Within M06, AgPN2 (space group I-42d) is found to have a calculated electronic band gap of 4.2 eV. Zn2Y6Ga3Si (space group I4mm) (on the lattice of Mg2Y6Ga3Si) was studied in r2SCAN+SOC, where its density of states N(E) averaged over approximately EF ± 0.4 eV equals 0.526 states/eV per atom. Within GW (G0W0 from HSE06), barium selenate (space group I4_1/amd) is found to have a calculated smallest direct gap of 7.547 eV. Within LDA, ordered PbZnS1.5Se0.5 (space group P3m1) (remark: without LO-TO splitting) is found to have a maximum zone-center phonon frequency (no LO-TO splitting) of 338 cm⁻¹. Sr4Ir4CdInSi2 (space group I4mm) was studied in PET-MAD-S 1.6 (machine-learned potential), where its K0 equals 50 GPa. cesium hexafluorobromate(V) (space group R-3m) (on the lattice of CsClF6) was studied in HSE06, where its calculated smallest direct gap equals 5.359 eV. Pd2CuAu (space group P4/mmm) was studied in HSE06 (remark: doubtful: it relaxed to a cell whose proportions differ from the given one's by over 8%), where its mean atomic volume equals 15 Å^3/atom. Within PET-OMat-S (machine-learned potential), HfMo2N (space group Cmmm) is found to have a mean atomic volume of 15 Å^3/atom. ZnVF6 (space group R-3m) was studied in PBEsol (remark: without LO-TO splitting), where its maximum zone-center phonon frequency (no LO-TO splitting) equals 583 cm⁻¹. Within PET-OMAD-S (machine-learned potential), cubic perovskite BaMoO3 (space group Pm-3m) is found to have a mean atomic volume of 13 Å^3/atom. Within optB86b-vdW, Pb2Ge3 (space group C2/m) is found to have a density of states N(E) averaged over approximately EF ± 0.2 eV of 0.172 states/eV per atom. Zr3Ti2Zn (space group P4/mmm) was studied in BEEF-vdW, where its mean atomic volume equals 20 Å^3/atom. MgLaNO (space group Pmc2_1) was studied in PBEsol, where its calculated electronic band gap equals 0.9 eV. Within MACE-MPA-0 (machine-learned potential), ordered Cd0.25Zn0.75Te0.25S0.25Se0.5 (space group Amm2) is found to have a ΔHf of -0.6 eV per atom. Within r2SCAN+rVV10, Mn2Ge (space group P63/mmc) is found to have a net magnetic moment μ of 2.1 μ_B/atom. CuHg2InSe4 (space group I-4) (-0.5% biaxial strain in the (001) plane) was studied in SevenNet-0 (machine-learned potential), where its lowest zone-center optical phonon frequency (negative if imaginary) equals 24.67 cm⁻¹. Within PBEsol, Ta3V2W (space group Cmmm) is found to have a lowest zone-center optical phonon frequency (negative if imaginary) of 106.7 cm⁻¹. Within SCAN, PtPdNi2Si2 (space group P4mm) (remark: doubtful: it includes the strain energy of another functional's geometry) is found to have a ΔHf of -0.7 eV per atom. CsRb3AuICl2 (space group Pm) was studied in vdW-DF-cx, where its mean atomic volume equals 42 Å^3/atom. Tl2Sn2S3 (space group C2/m) was studied in CAM-B3LYP, where its calculated electronic band gap equals 3.1 eV. ordered Cs1.5Rb0.5Se (space group P-4m2) was studied in LDA, where its conduction-band effective mass equals 0.31 mₑ. Within PBEsol, ordered ZrGe0.5Si0.5O4 (space group C2/m) is found to have a mean atomic volume of 11 Å^3/atom. CdBeSe2 (space group I-42d) was studied in PET-OMAD-S (machine-learned potential), where its G_VRH equals 28.01 GPa, its Young's modulus (Voigt–Reuss–Hill average) equals 73.05 GPa, its elastic stiffness c11 equals 92.55 GPa, its elastic stiffness c12 equals 51.29 GPa, its elastic stiffness c13 equals 49.70 GPa and its elastic stiffness c33 equals 75.90 GPa. M'-gadolinium orthotantalate (+1% biaxial strain in the (001) plane) was studied in rev-vdW-DF2+U, where its net magnetic moment μ equals 1.2 μ_B/atom. When unstrained GdTaO4 (C2/c) is measured, the saturation moment per atom is 1.147 μB (powder, saturating magnetisation at 2 K and 9 T). Within HSE06, MgCd2SSe2 (space group Immm) is found to have a ΔHf of -0.9 eV per atom. Sn7Ge (space group Cm) (at 2 GPa) was studied in HSE06, where its calculated electronic band gap equals 0.0 eV. Within DD-r2SCANH, AgScGeS4 (space group I-4) is found to have a calculated smallest direct gap of 3.351 eV. Cd2HgCu2S5 (space group R3m) was studied in optB86b-vdW, where its density of states N(E) averaged over approximately EF ± 0.2 eV equals 0.548 states/eV per atom. Cu2HgSiSeTe3 (space group Cm) (-3.6% uniaxial strain along [100]) was studied in HSE06, where its calculated electronic band gap equals 0.9 eV. Sc4O (space group Pm-3m) was studied in r2SCAN (remark: without LO-TO splitting), where its maximum zone-center phonon frequency (no LO-TO splitting) equals 322 cm⁻¹. Within MN15-L, stannite Ag2ZnSiSe4 (space group I-42m) is found to have a calculated electronic band gap of 1.2 eV. Sc2RhZn3 (space group R-3m) was studied in PET-OMat-S (machine-learned potential), where its mean atomic volume equals 17 Å^3/atom.